DFT results

According to r2SCAN+rVV10, CdSnSiSe₄ (I-4) has a volume of 25.6 Å³/atom. At the a calculation of effective masses (r2SCAN on HSE06+D3's structure, without spin-orbit coupling) level, ordered SnSe₀.₅S₀.₅ (Pmn2₁) shows a mean hole mass of 0.22 mₑ, a density-of-states mass of the electrons of 0.57 mₑ, an electron mass in the lightest direction of 0.09 mₑ, an electron mass in the heaviest direction of 0.56 mₑ, an electrons' distance to the next band at their edge of 2.20 eV and a density-of-states mass of the holes of 0.60 mₑ. At the r2SCAN meta-GGA level, K2NiF4-type Ca2GeO4 (I4/mmm) shows a density of 4.42 g/cm³, an energy above competing phases of 99 meV/atom and a cohesive energy of 5.48 eV/atom. In experiments on it, the density is 4.42 g/cm³ (K2NiF4 type, 298 K, X-ray density, X-ray powder diffraction). According to r2SCAN with independent particles and HSE06's gap, at 589 nm, Ba2InAlO5 (P63/mmc) has a birefringence at 589 nm, if that lies below the direct gap of 0.050 and a refractive index at 589 nm, if that lies below the direct gap of 1.88. At the r2SCAN+rVV10 with independent particles and HSE06's gap, at long wavelengths level, K₄ZnP₂ (R-3m) shows a long-wave birefringence by independent particles of 0.468 and a long-wave refractive index by independent particles of 2.19. At the r2SCAN meta-GGA level, ThSnS (I4/mmm) shows a formation energy of -1.50 eV/atom. At the r2SCAN meta-GGA level, AgAlS₂ (P3m1) shows a density-of-states mass of the electrons of 0.31 mₑ, an electron mass in the lightest direction of 0.20 mₑ, an electron mass in the heaviest direction of 0.33 mₑ, an electrons' distance to the next band at their edge of 3.03 eV, a density-of-states mass of the holes of 3.66 mₑ and a hole mass in the lightest direction of 0.83 mₑ. At the HSE06 hybrid DFT level, K2LuScS4 (P-3m1) shows a magnetic moment of 0.00 μB/atom. According to r2SCAN+rVV10, CsSb (P212121) has a density of 4.57 g/cm³, an energy above competing phases of -45 meV/atom and a cohesive energy of 2.41 eV/atom. Experimentally, it has a density of 4.58 g/cm³ (X-ray). According to Boltzmann equation in PET-MAD, on a structure that the potential relaxed and DFT didn't, Y₂O₂Te (I4/mmm) (temperature: 300) has a share of the lattice thermal conductivity that is tunnelling between modes at 300 K by the Boltzmann equation in a learned potential of 1 %, a share of the heat-carrying phonons' scattering that is by four-phonon collisions at 300 K by the Boltzmann equation in a learned potential of 12 % and a free path beyond which half of the heat is carried at 300 K by the Boltzmann equation in a learned potential of 19.0 nm. According to DFT-LDA, LiTaMoO₆ (P2₁/c) has a magnetic moment of 0.00 μB/atom. According to r2SCAN meta-GGA, NaI (Fm-3m) has a formation energy of -1.48 eV/atom. When it is measured, the formation enthalpy is -287.7 kJ/mol (compiled standard enthalpy). According to r2SCAN meta-GGA, ErVO₄ (I4₁/a) (remark: 4f levels left out) has a calculated band gap of 3.04 eV. According to a fit to the RPA's screening (on r2SCAN's bands), InGaPS (P-3m1) has an inverse range of the screening of 1.21 Å⁻¹. At the r2SCAN+rVV10 level, LiBe2F5 (Ccc2) shows a density of 1.44 g/cm³ and a cohesive energy of 5.13 eV/atom. At the r2SCAN meta-GGA level, KNa₂NbSbO₂(PO₄)₃ (Cc) shows a formation energy of -2.37 eV/atom.